Simulation summary

Crystal; Space group; Case; Theory; Remark; Result; measured
Ag2As2SnS6; P-3; -; DFT (LDA); doubtful: it relaxed to a cell whose proportions differ from the given one's by over 8%; theoretical Eg 0.00 eV; -
Ga; C2/c; -; DFT-PBEsol; -; "density of states within about 0.2 eV of the Fermi energy 0.349 states/eV per atom; ΔE (vs. I-43d phase) 3.45 meV/atom"; -
trigonal Hg2Zn2S3Se; No. 156; -; DFT-PBE; -; cell volume per atom 24.5 Å³ per atom; -
tetragonal GaSb; No. 123; -; revPBE+SOC; -; density of states within about 0.2 eV of the Fermi energy 0.457 states/eV per atom; -
kyanite (Al2SiO5); -; ε_[001] = +3%, uniaxial; rigid-ion Morse (force field); -; cell volume per atom 9.2 Å³ per atom; unstrained Al2SiO5 (P-1): volume = 9.19 Å³/atom (diffraction)
rhombohedral Nb2FePt3; No. 166; -; DFT (LDA); not the ground state; net magnetization 0.38 μB per atom; -
B2 MnV; -; -; DFT-PBEsol; -; "single-crystal elastic constant C44 98.44 GPa; Voigt-Reuss-Hill Poisson ratio ν_VRH 0.288; polycrystalline longitudinal elastic wave velocity vl 7.572 km s⁻¹; transverse acoustic velocity vT in polycrystalline form 4.132 km s⁻¹; elastic Debye temperature θD 607.4 K"; -
Li4VH4; I4/m; -; DFT-PBE; not the ground state; largest single-site spin moment (m_max) 2.076 Bohr magnetons; -
trigonal NbWMo2S8; No. 156; ε_[1-100] = -0.75%, uniaxial; PBE+D3(BJ); doubtful; density of states within about 0.4 eV of the Fermi energy 0.187 states/eV per atom; -
rhombohedral InAlO3; No. 167; -; DFT-PBE; -; "unit-cell parameter a 5.230 Å; lattice parameter c 13.02 Å; density ρ 6.131 g/cm³; mean NN distance 1.964 Å"; -
hexagonal GaN; -; external pressure of 5 GPa; Tersoff (force field); without LO-TO splitting; highest Γ-point phonon frequency 814 cm^-1; GaN (P63mc) at ambient pressure: highest zone-centre phonon = 692 cm⁻¹ (300 K, inelastic x-ray scattering)
RbBi2; Fd-3m; on the lattice of CsBi2; revPBE+D3(BJ); doubtful; density of states within about 0.2 eV of the Fermi energy 0.676 states/eV per atom; -
orthorhombic CuGaCd; No. 47; -; SCAN; -; "density of states within about 0.2 eV of the Fermi energy 0.294 states/eV per atom; mean Fermi speed 10.78 10⁵ m/s"; -
hexagonal Ta2Nb2VMoN6; No. 174; ε_[0001] = +2%, uniaxial; r2SCAN+rVV10; -; density of states within about 0.4 eV of the Fermi energy 0.346 states/eV per atom; -
tetragonal ordered GaAs0.5Sb0.5; No. 115; -; PET-OMat-S (machine-learned potential); -; cell volume per atom 26.8 Å³ per atom; -
monoclinic In2GaYN4; No. 6; ε_[001] = +2%, uniaxial; DFT-PBEsol; -; theoretical Eg 0.63 eV; -